Calculated properties

| Crystal | Symmetry | Method | Bulk modulus K [GPa] | expt. |
|---|---|---|---|---|
| Pd16ZnSi15 | Cm | r2SCAN | 161 | - |
| Bi12GeO20 | I23 | r2SCAN | 62 | bulk modulus = 63.3 GPa |
| Sc4SiTe3 | P2/c | r2SCAN | 67 | - |
| LiLaSb | P4/nmm | r2SCAN+rVV10 | 48 | - |
| Ni2Mn3O8 | C2/m | r2SCAN+U | 157 | - |
| YPd2Si2 | I4/mmm | r2SCAN+rVV10 | 146 | - |
| RbO3 | P21 | r2SCAN | 19 | - |
| Cu63Sb | Fm-3m | r2SCAN | 159 | - |
| LiPd4Au4 | I4/mmm | r2SCAN | 149 | - |
| tetragonal LaC2 | I4/mmm | r2SCAN | 97 | bulk modulus = 76.3 GPa (tetragonal CaC2-type, 300 K, synchrotron powder XRD in diamond anvil cell) |
| HfZrN | Pmn21 | r2SCAN | 190 | - |
| Y2AsS | R-3m | r2SCAN | 88 | - |
| CuHg2AlSe4 | I-4 | r2SCAN+rVV10 | 63 | - |
| Ni4Al | P4/mmm | r2SCAN | 205 | - |
| galenobismutite (PbBi2S4) | - | r2SCAN+rVV10 | 34 | bulk modulus = 43.9 GPa (galenobismutite, single crystal, single-crystal X-ray diffraction) |
| NbRh | P4/mmm | r2SCAN | 237 | - |